{"formula": "TiW", "sg": "Cmmm, orthorhombic", "xc": "r²SCAN", "bulk modulus K [GPa]": 206}
{"formula": "KBaSeBr", "sg": "P4/mmm, tetragonal", "xc": "PBEsol", "bulk modulus K [GPa]": 28}
{"formula": "B4PAsSb2", "sg": "R3m, rhombohedral", "xc": "PET-OMat-S+D3(BJ) (machine-learned potential)", "bulk modulus K [GPa]": 121}
{"formula": "LiScPb2O6", "sg": "R3", "xc": "MACE-MPA-0 (machine-learned potential)", "bulk modulus K [GPa]": 89}
{"formula": "Y5LuN6", "sg": "C2/m, monoclinic", "xc": "PET-MAD-S 1.6 (machine-learned potential)", "bulk modulus K [GPa]": 149}
{"formula": "Ag2CdSiSe2Te2", "sg": "C2, monoclinic", "xc": "PBEsol", "bulk modulus K [GPa]": 49}
{"formula": "geikielite (MgTiO3)", "sg": "R-3", "xc": "PBEsol", "bulk modulus K [GPa]": 175, "experimental value": "bulk modulus = 161 GPa (single crystal, high-pressure single-crystal X-ray diffraction)"}
{"formula": "Al4PAs3", "sg": "I-42m, tetragonal", "xc": "PET-OMAD-S (machine-learned potential)", "bulk modulus K [GPa]": 71}
{"formula": "Sc2Ni2GeSi", "sg": "P-6m2, hexagonal", "xc": "PBEsol", "bulk modulus K [GPa]": 132}
{"formula": "VCr3", "sg": "Fm-3m", "xc": "PET-OMAD-S (machine-learned potential)", "bulk modulus K [GPa]": 229}
{"formula": "InLaCuGa2", "sg": "I-4m2, tetragonal", "xc": "PBEsol", "bulk modulus K [GPa]": 83}
{"formula": "PdMn8", "sg": "I4/mmm, tetragonal", "xc": "PET-OMat-S (machine-learned potential)", "bulk modulus K [GPa]": 50}
{"formula": "BaMg2Bi2", "sg": "I4/mmm, tetragonal", "xc": "PBEsol", "bulk modulus K [GPa]": 34}
{"formula": "BaZn2GaGe", "sg": "I-4m2, tetragonal", "xc": "PBEsol", "bulk modulus K [GPa]": 56}
{"formula": "AlRhPdZn", "sg": "F-43m, cubic", "xc": "HSE06", "bulk modulus K [GPa]": 182}
{"formula": "cubic perovskite RbTaO3", "xc": "PBEsol", "bulk modulus K [GPa]": 202}
{"formula": "Ni3InC", "sg": "Pm-3m", "xc": "PBEsol", "bulk modulus K [GPa]": 213}
{"formula": "Nb2PtAu", "sg": "I4/mmm, tetragonal", "xc": "PET-OMat-S (machine-learned potential)", "bulk modulus K [GPa]": 195}
{"formula": "La7GaO12", "sg": "P1", "xc": "PBEsol", "bulk modulus K [GPa]": 104}
{"formula": "ScPdSi", "sg": "P-6m2, hexagonal", "xc": "HSE06", "bulk modulus K [GPa]": 131}
{"formula": "HfZr3Nb4N4", "sg": "I4mm, tetragonal", "xc": "MACE-MPA-0 (machine-learned potential)", "bulk modulus K [GPa]": 228}
{"formula": "Y3Cd2Ag", "sg": "P4/mmm, tetragonal", "xc": "PET-MAD-S 1.6 (machine-learned potential)", "bulk modulus K [GPa]": 64}
{"formula": "BaHfAs2", "sg": "R-3m, rhombohedral", "xc": "PET-OMat-S (machine-learned potential)", "bulk modulus K [GPa]": 65}
{"formula": "Ca2CdO3", "sg": "P-3m1, trigonal", "xc": "PBEsol", "bulk modulus K [GPa]": 124}
{"formula": "Y4Sb3As", "sg": "Pm-3m", "xc": "PET-OMAD-S (machine-learned potential)", "bulk modulus K [GPa]": 60}
{"formula": "LaTiSi3", "sg": "P6_3/mmc, hexagonal", "xc": "PET-OMAD-S (machine-learned potential)", "bulk modulus K [GPa]": 104}
{"formula": "MgZr3Ir2NiAl2", "sg": "Amm2, orthorhombic", "xc": "PET-OMat-S (machine-learned potential)", "bulk modulus K [GPa]": 134}
{"formula": "Mg2Sc6C", "sg": "Fm-3m", "xc": "MACE-MPA-0 (machine-learned potential)", "bulk modulus K [GPa]": 58}
{"formula": "Cu4Si", "sg": "I4/m, tetragonal", "xc": "LDA", "bulk modulus K [GPa]": 190}
{"formula": "Rb2Cs2OBr2", "sg": "I4/mmm, tetragonal", "xc": "MACE-MPA-0 (machine-learned potential)", "bulk modulus K [GPa]": 13}
{"formula": "Sr2ScAlO6", "sg": "Fm-3m", "xc": "r²SCAN", "bulk modulus K [GPa]": 151}
{"formula": "LiTlO2", "sg": "P3m1, trigonal", "xc": "PET-OMAD-S (machine-learned potential)", "bulk modulus K [GPa]": 89}